Task: estimate the DFT-r2SCAN result for Zn4Cd6SeSTe8 in P1.
Answer: volume 31 Å³ per atom

Task: estimate the r2SCAN+rVV10 result for Al4MnNi2 in No. 166 (remark: doubtful).
Answer: energy of formation -0.5 eV per atom

Q: What does DFT-PBEsol give for Ba6K3O3P2Sb in No. 12?
A: The mean electron mass is 0.20 electron masses.

Task: estimate the DFT-HSE06 result for scandium niobate in No. 15.
Answer: energy of formation -3.2 eV per atom

Q: What does DFT-HSE06 give for Ti3Se4 in C2/m (+3.6% shear strain between [010] and [001]) (remark: doubtful)?
A: The theoretical band gap is 0.0 eV.
Experiment gives unstrained Ti3Se4 (C2/m) a band gap of 0 eV (metallic, no gap).

Q: What does DFT-r2SCAN give for Pu4S3Se in No. 221 (+2.4% biaxial strain parallel to (001))?
A: The volume is 24 Å³ per atom.

Task: estimate the DFT-PBEsol result for C3Ge7Si4 in No. 160 (+1.6% biaxial strain parallel to (0001)).
Answer: density of states within about 0.4 eV of the Fermi level 0.105 states/eV per atom, energy relative to the unstrained cell 4.999 meV/atom and mean in-plane stress, positive in tension 2.939 GPa

Task: estimate the DFT-PBEsol result for Au2Rh7 in No. 162.
Answer: volume 14 Å³ per atom

Q: What does DFT-PBEsol give for BIn2NSc6 in No. 123?
A: The lowest optical phonon at the zone centre (negative if imaginary) is 98.92 cm⁻¹.

Task: estimate the PET-OMat-S (machine-learned potential) result for Mo2N2SiV in No. 99.
Answer: volume 11 Å³ per atom

Q: What does mBEEF give for AgMgScSe3 in No. 8 (with the lattice vectors of MgAgGaSe3) (remark: doubtful)?
A: The hole mass (harmonic mean over directions) is 1.245 m_e.

Q: What does HISS give for AgBaZn2 in No. 166?
A: The theoretical band gap is 0.0 eV.

Task: estimate the GW (G0W0@r2SCAN) result for C4H20B4Cl2N2O6 in No. 2 (uniaxial strain ε = +2.4% along [010]).
Answer: theoretical smallest direct gap 7.209 eV

Q: What does DFT-PBEsol give for CuFeO6P2 in No. 146?
A: The largest spin moment on one atom is 3.741 μB.

Task: estimate the DFT-HSE06 result for SnBrI in Pnma.
Answer: theoretical band gap 3.0 eV

Task: estimate the DFT-HSE06 result for F4O2Rb2Te in No. 87.
Answer: theoretical smallest direct gap 5.382 eV and median energy of the optical transitions 14.91 eV